DFT results

| Crystal | Space group | Case | Method | Result | measured |
|---|---|---|---|---|---|
| α-SnSe | Pnma | - | r2SCAN+rVV10 | lattice parameter along the a axis 11.60 angstrom; b-axis length 4.131 angstrom; length of lattice vector c 4.573 angstrom; crystal density 5.995 g/cc; mean nearest-neighbour (NN) spacing 2.755 angstrom; minimum first-shell distance around Se 2.755 angstrom | a = 11.518, b = 4.162, c = 4.444 Å (orthorhombic Pnma layered, 295 K, Pnma setting, X-ray diffraction, on the paper's own axes), density = 6.18 g/cm³ (orthorhombic) |
| tetragonal Sr<sub>4</sub>Ir<sub>4</sub>Ga<sub>2</sub>SiGe | I4mm | - | r2SCAN | lattice parameter along the a axis 6.048 angstrom; length of lattice vector c 15.31 angstrom; crystal density 8.064 g/cc; mean nearest-neighbour (NN) spacing 2.694 angstrom; minimum first-shell distance around Si 2.391 angstrom; distance from silicon to the furthest atom in its first coordination sphere 2.391 angstrom | - |
| orthorhombic Nb<sub>2</sub>CoIr | Pmn2<sub>1</sub> | biaxially strained by -1.5% in the (010) plane | r2SCAN | lattice parameter along the a axis 4.254 angstrom; b-axis length 5.537 angstrom; length of lattice vector c 5.240 angstrom; crystal density 11.76 g/cc; mean nearest-neighbour (NN) spacing 2.553 angstrom; minimum first-shell distance around Ir 2.594 angstrom | - |
| trigonal Sb<sub>4</sub>TeSe<sub>3</sub>Cl<sub>4</sub> | P3m1 | - | HSE06+D3 | lattice parameter along the a axis 8.135 angstrom; length of lattice vector c 6.309 angstrom; crystal density 4.562 g/cc; mean nearest-neighbour (NN) spacing 2.669 angstrom; minimum first-shell distance around Cl 2.565 angstrom; distance from chlorine to the furthest atom in its first coordination sphere 3.115 angstrom | - |
| hexagonal VPt<sub>3</sub> | P6<sub>3</sub>/mmc | non-spin-polarized | r2SCAN | lattice parameter along the a axis 5.475 angstrom; length of lattice vector c 4.512 angstrom; crystal density 18.04 g/cc; mean nearest-neighbour (NN) spacing 2.694 angstrom | - |
| orthorhombic CoNiPt<sub>2</sub> | Pmmm | Pmmm ordering, 50% unlike pairs | PBEsol | lattice parameter along the a axis 2.664 angstrom; b-axis length 3.620 angstrom; length of lattice vector c 16.02 angstrom; crystal density 16.37 g/cc; mean nearest-neighbour (NN) spacing 2.613 angstrom | - |
| V2MnSn5Si | C2 | - | r2SCAN | lattice parameter along the a axis 5.308 angstrom; b-axis length 9.152 angstrom; length of lattice vector c 7.219 angstrom; crystal density 7.373 g/cc; mean nearest-neighbour (NN) spacing 2.736 angstrom; conventional-cell β 90.83 ° | - |
| body-centered cubic aluminium | - | - | r2SCAN | lattice parameter along the a axis 3.184 angstrom; crystal density 2.775 g/cc; mean nearest-neighbour (NN) spacing 2.758 angstrom; minimum first-shell distance around Al 2.758 angstrom; distance from aluminum to the furthest atom in its first coordination sphere 2.758 angstrom | Al (Fm-3m): density = 2.6989 g/cm³ (99.996% pure) |
| Nb3VO8 | Pmmm | - | r2SCAN | lattice parameter along the a axis 3.013 angstrom; b-axis length 6.742 angstrom; length of lattice vector c 6.808 angstrom; crystal density 5.496 g/cc; mean nearest-neighbour (NN) spacing 1.997 angstrom; minimum first-shell distance around Nb 1.978 angstrom | - |
| GdAg3Cl6 | R-3 | - | PBE+U | lattice parameter along the a axis 6.994 angstrom; length of lattice vector c 18.70 angstrom | - |
| ZrTa2C | Cmmm | - | r2SCAN | lattice parameter along the a axis 4.838 angstrom; b-axis length 8.733 angstrom; length of lattice vector c 3.089 angstrom; crystal density 11.84 g/cc; mean nearest-neighbour (NN) spacing 2.213 angstrom | - |
| Si2Te3 | P-31m | - | r2SCAN+rVV10 | lattice parameter along the a axis 6.795 angstrom; crystal density 5.146 g/cc; mean nearest-neighbour (NN) spacing 2.536 angstrom | Si2Te3 (P-31c): density = 4.39 g/cm³ |